First-principles data

orthorhombic Cd3Cr2O7 (space group #63)
functional: r²SCAN
net magnetic moment: 0.00 μB/atom

orthorhombic La2Co3 (space group #64), +1.6% uniaxial deformation along [001]
functional: r2SCAN+rVV10
net magnetic moment: 0.50 μB/atom

monoclinic MnCoB2 (space group #11)
functional: PBE
net magnetic moment: 0.46 μB/atom
observed: Co0.5Mn0.5B (alloy, Pnma): saturation moment per atom 0.4245 μB (VSM)

Ti3CrN (space group Pm-3m), at 1.5 GPa
functional: PBEsol
remark: doubtful
net magnetic moment: 0.22 μB/atom

RbPtFeF5 (space group Imma)
functional: PBE+U
net magnetic moment: 0.00 μB/atom

monoclinic FeCo2Pt (space group #10)
functional: PBEsol
net magnetic moment: 1.60 μB/atom

tetragonal PdCoGaAl (space group #99)
functional: PBE
net magnetic moment: 0.12 μB/atom

LiNbO3-type MnTiO3, -2.25% (0001) biaxial strain
functional: r²SCAN
net magnetic moment: 0.00 μB/atom

orthorhombic EuH2 (space group #62), under biaxial strain of +1.5% in the (001) plane, other dimensions fixed
functional: SCAN
net magnetic moment: 2.33 μB/atom

tetragonal PtCoPd (space group #107)
functional: PBE
net magnetic moment: 0.87 μB/atom

Cr4S3OBr4, sheet
functional: HSE03
net magnetic moment: 1.00 μB/atom

monoclinic BaV4O8 (space group #12)
functional: PBE+U
net magnetic moment: 0.15 μB/atom

monoclinic Mg2Co11In7 (space group #10)
functional: PBE
net magnetic moment: 0.66 μB/atom

MgFeZn8O10 (space group P1)
functional: PBE+U
net magnetic moment: 0.20 μB/atom

tetragonal Fe2CoNi (space group #123), under biaxial strain of +1% in the (001) plane, other dimensions fixed
functional: PBEsol
net magnetic moment: 1.68 μB/atom

Rb2KMn2F7 (space group I4/mmm)
functional: PBE+U
net magnetic moment: 0.00 μB/atom

VNb2TaO8 (space group Cmm2), -0.5% biaxial strain in the (001) plane
functional: PBEsol
net magnetic moment: 0.26 μB/atom

VSe2, 2D form, +0.5% in-plane biaxial strain
functional: r²SCAN
remark: not the ground state; doubtful
net magnetic moment: 0.36 μB/atom

cubic HoSb (space group #225), lattice fixed to that of HoBi
functional: r²SCAN
net magnetic moment: 1.97 μB/atom

rhombohedral Ca3Mg3Gd2 (space group #166), -1.2% (0001) biaxial strain
functional: PBEsol
net magnetic moment: 1.96 μB/atom

MnAu2 (space group I4/mmm), -3% biaxial strain in the (001) plane
functional: revPBE
net magnetic moment: 1.35 μB/atom
observed: unstrained MnAu2 (tetragonal, I4/mmm): saturation moment per atom 1.16 μB (in a saturating field, field-induced ferromagnetic state, extrapolated to infinite field and 0 K, magnetization)

CrW2CN2 (space group Imm2), on the lattice of CrNb2CN2
functional: PBEsol
net magnetic moment: 0.40 μB/atom

rhombohedral LaFeO3 (space group #167)
functional: HSEsol
net magnetic moment: 1.00 μB/atom
observed: LaFeO3 (orthorhombic perovskite, Pnma): saturation moment per atom 0.0088 μB (single crystal, in a saturating field, weak ferromagnetic moment of canted antiferromagnet)

MnFePt6 (space group P4/mmm)
functional: AM05
net magnetic moment: 1.09 μB/atom